Simulation summary

We ran DFT (r2SCAN) on monoclinic Ba3Pd2P4 (C2/m, #12) (remark: without LO-TO splitting) and found that its top optical phonon is 357 cm-1.
When tetragonal Ba2SnGeO6 (P4/mmm, #123) is calculated with MACE-MPA-0 (machine-learned potential) (remark: without LO-TO splitting), the top optical phonon is 635 cm-1.
We ran MACE-MPA-0 (machine-learned potential) on orthorhombic Co3Mo3Pt2 (Pmm2, #25) (remark: without LO-TO splitting) and found that its top optical phonon is 193 cm-1.
When trigonal Ti2SiWC4 (P3m1, #156) is calculated with hybrid DFT (HSE06) (remark: without LO-TO splitting), the top optical phonon is 785 cm-1.
We ran PET-MAD-S 1.6+D3(BJ) (machine-learned potential) on rhombohedral Al7P2As3Sb2 (R3m, #160) (remark: without LO-TO splitting) and found that its top optical phonon is 452 cm-1.
When tetragonal Nb3Mo2Cu (P4/mmm, #123) is calculated with HISS (remark: without LO-TO splitting), the top optical phonon is 263 cm-1.
When hexagonal LuZr8 (P6/mmm, #191) is calculated with MACE-MPA-0 (machine-learned potential) (remark: without LO-TO splitting), the top optical phonon is 141 cm-1.
We ran SevenNet-0 (machine-learned potential) on hexagonal Y3PdNiCuSi3 (P-6, #174) (remark: without LO-TO splitting) and found that its top optical phonon is 269 cm-1.
When MnPd2Al (I4/mmm) is calculated with DFT (PBEsol) (remark: without LO-TO splitting), the top optical phonon is 274 cm-1.
When Mg4Sn2S3Se3 (Cm) is calculated with MACE-MPA-0 (machine-learned potential) (remark: without LO-TO splitting), the top optical phonon is 289 cm-1.
When hexagonal Kr (krypton) (P6_3/mmc, #194) (uniaxially strained by +2% along [1-100]) is calculated with r2SCAN+D3(BJ) (remark: without LO-TO splitting), the top optical phonon is 50 cm-1.
In the lab, unstrained CaC2 (I4/mmm) shows a highest zone-centre phonon of 1864 cm⁻¹ (powder, Raman at room temperature). When tetragonal CaC2 (calcium carbide) (I4/mmm, #139) ((001)-plane biaxial strain: +4.5%) is calculated with DFT (PBEsol) (remark: without LO-TO splitting), the top optical phonon is 1867 cm-1.
When hexagonal Al2CuAgO4 (P-6m2, #187) is calculated with MACE-MPA-0 (machine-learned potential) (remark: without LO-TO splitting), the top optical phonon is 732 cm-1.
When MnPtGe (P63/mmc) is calculated with SevenNet-l3i5 (machine-learned potential) (remark: without LO-TO splitting), the top optical phonon is 219 cm-1.
When GaAsO3 (R3m) is calculated with MACE-MPA-0 (machine-learned potential) (remark: without LO-TO splitting), the top optical phonon is 713 cm-1.
When rhombohedral Au2Zn3Ga3 (R32, #155) is calculated with PET-OMAD-S (machine-learned potential) (remark: without LO-TO splitting), the top optical phonon is 257 cm-1.